PBE+D3 predicts that As substituting for Se (site 1 of 3) in InGa3Se3S in P3m1 (1 in 12) (remark: doubtful: the moment doesn't fit the electron count, so bands are partly filled on this k-mesh) has a calculated maximum gap around the Fermi energy of 0.548 eV and a calculated energy gap between occupied and unoccupied states of 0.000 eV.

r²SCAN predicts that tin on the indium site (Sn_{In}) in hexagonal InAlS3 in P63/mmc (with 12.5% tin) (remark: doubtful: the moment doesn't fit the electron count, so bands are partly filled on this k-mesh) has a calculated maximum gap around the Fermi energy of 0.693 eV and a calculated energy gap between occupied and unoccupied states of 0.000 eV.

HSE06@PBE gives cubic Sn3Si5 in P-43m a calculated maximum gap around the Fermi energy of 0.916 eV and a calculated energy gap between occupied and unoccupied states of 0.916 eV.

PBEsol0 predicts that a neutral vacant indium site (Va_{In}) in rhombohedral Ga2ScInO6 in R3 (calculated in a cell of 40 atoms) has a calculated maximum gap around the Fermi energy of 2.974 eV, a calculated energy gap between occupied and unoccupied states of 1.584 eV, a net magnetic moment of the simulation cell (spin only) of 3 μ_B and a highest spin moment of any atom of 0.608 μ_B.

r2SCAN0 gives antimony on the silicon site (Sb_{Si}) (site 3 of 3) in monoclinic SiO2 in C2 (sublattice concentration 1/8) (remark: doubtful) a calculated maximum gap around the Fermi energy of 3.173 eV. Experiment gives undoped SiO2 (amorphous, fused silica) a band gap of 8.9 eV.

HSE06@PBE gives Ag2InGaSe4 in C2 (under +2.4% of biaxial strain in the (110) plane) a calculated maximum gap around the Fermi energy of 0.784 eV and a calculated energy gap between occupied and unoccupied states of 0.784 eV. In the lab, unstrained AgGa0.5In0.5Se2 (alloy, I-42d) shows a band gap of 1.4 eV (optical transmission edge).

DFT-LDA gives a neutral interstitial hydrogen atom (H_{i}) in rhombohedral NaGaO2 in R-3m (calculated in a cell of 28 atoms) a calculated maximum gap around the Fermi energy of 3.013 eV and a calculated energy gap between occupied and unoccupied states of 0.000 eV.

HSE predicts that monoclinic Ag2BiO3 in Pc (remark: doubtful) has a calculated maximum gap around the Fermi energy of 1.401 eV. As measured, Ag2BiO3 (orthorhombic Pnn2) has a band gap of 1.25 eV (ceramic, spectroscopic ellipsometry).